Computed values

Formula  Space group  Case  Method  Remark  Result  experiment
Ga2SbAs  P-6m2  -  DFT (LDA)  -  electronic density of states near the Fermi level (within about 0.4 eV) 0.437 states/eV per atom  -
Co3Pd2  P-3m1  -  DFT-PBEsol  -  magnetic moment per atom 1.07 μ_B/atom  -
Ta2NbMo3  R-3m  -  DFT-HSE06  without LO-TO splitting  maximum zone-center phonon frequency (no LO-TO splitting) 380 1/cm  -
LaMnTiSn2  I-4m2  -  MACE-MPA-0 (machine-learned potential)  -  cell volume per atom 23.6 Å^3/atom  -
C6H16Cu2N2O12  P-1  pressure: 1 GPa  DD-RSH-CAM  -  calculated band gap 1.41 eV  -
Cd2SnSiP4  I-4  -  PET-OMAD-S (machine-learned potential)  -  frequency of the lowest Γ-point optical mode (negative values denote imaginary frequencies) 58.74 1/cm  -
zircon-type ytterbium orthovanadate  -  -  DFT-r2SCAN  4f levels left out  Voigt–Reuss–Hill shear modulus 59.02 GPa; VRH Young's modulus 157.2 GPa; c11 283.5 GPa; c12 61.16 GPa; c13 97.83 GPa  -
ZrPdAuIn  F-43m  -  r2SCAN-L  -  heat of formation -0.57 eV per atom  -
wolframite nickel tungstate  -  uniaxial strain ∥ [010]: +3%  DFT-HSE06  -  maximum site-projected spin moment 1.745 Bohr magnetons; energy relative to the unstrained structure 5.079 meV/atom; tension-positive uniaxial stress 5.239 GPa  unstrained NiWO4 (P2/c): ordered moment 2.25 μB (single crystal, for Ni, single-crystal neutron diffraction)
chlorogermane  Cmc21  pressure: 3 GPa  MGGAC  -  CBM effective mass 0.56 mₑ  -
LaScRh2Te2  P-4m2  -  DFT-PBEsol  -  harmonic mean of the directional hole effective masses 0.198 mₑ  -
rock-salt zirconium monosulfide  Fm-3m  -  MS0  -  cell volume per atom 17.8 Å^3/atom  ZrS (P4/nmm): volume 19.88 Å³/atom (diffraction)
Zr2CN  C2/m  -  DFT (LDA)  -  electronic density of states near the Fermi level (within about 0.2 eV) 0.258 states/eV per atom  -
HfVF6  Fm-3m  -  WC  -  magnetic moment per atom 0.38 μ_B/atom  -
SiGe4  R-3m  -  Tersoff (force field)  -  cell volume per atom 22.1 Å^3/atom  -
Sr3MnN3  P63/m  +1% biaxial strain in the (0001) plane, other dimensions held  DFT-HSE06  -  magnetic moment per atom 0.29 μ_B/atom  -
GaAlSe2  P-6m2  -  MACE-MPA-0+D3(BJ) (machine-learned potential)  -  cell volume per atom 24.7 Å^3/atom  -
delafossite LaCuO2  R-3m  -3% biaxial strain in the (11-20) plane  DFT-PBEsol  -  CBM effective mass 0.64 mₑ  -
Co7Al  Fm-3m  (001) in-plane biaxial strain of +0.75%  MEAM (force field)  -  energy relative to the unstrained structure 0.767 meV/atom; average of the two in-plane principal stresses (tension taken as positive) 1.354 GPa  -
BaCdZn2  R3m  -  HISS  -  cell volume per atom 27.8 Å^3/atom  -
ordered Mg0.25Zn0.5Hg0.25S0.25Te0.75  Pm  -  DFT-HSE06  -  calculated band gap 1.14 eV  -
Sr2WTiO6  C2/m  uniaxial strain ∥ [100]: -1.6%  optB88-vdW  -  electronic density of states near the Fermi level (within about 0.2 eV) 0.281 states/eV per atom  -
PbMoF6  R-3  -  DFT-HSE06  -  maximum site-projected spin moment 1.726 Bohr magnetons  -
Ru3Ag2Mn7  P3m1  -  DFT-r2SCAN  doubtful  electronic density of states near the Fermi level (within about 0.4 eV) 0.729 states/eV per atom; DOS spin polarization near EF -6.96 %; maximum site-projected spin moment 3.496 Bohr magnetons  -